First-principles data

PdNiGe2 (Pmn2_1) by MACE-MPA-0 (machine-learned potential) (remark: without LO-TO splitting) → top zone-centre optical mode 240 1/cm
InGa3Se3S (P3m1), neutral Ga vacancy defect (site 1 of 3), periodic cell with 32 atoms by vdW-DF-cx → calculated widest band gap in the vicinity of the Fermi level 0.498 eV, calculated highest occupied to lowest unoccupied eigenvalue gap 0.000 eV
orthorhombic Cu2GeSe3, (100) surface plane, slab thickness = 6.0 Å by PBE+D3(BJ) → calculated electronic band gap 0.00 eV [experiment: bulk Cu2GeSe3 (Imm2): band gap 0.78 eV]
LuAlTa2O8 (Immm) by PBEsol → mh* (harmonic average over directions) 0.909 m_0, isotropic shear modulus μ (Hill approximation) 92.65 GPa, polycrystalline Young's modulus (Hill) 240.6 GPa, highest Γ-point phonon frequency of the simulation cell 823.6 1/cm, ν_VRH 0.298, isotropic aggregate VP 6.232 km/s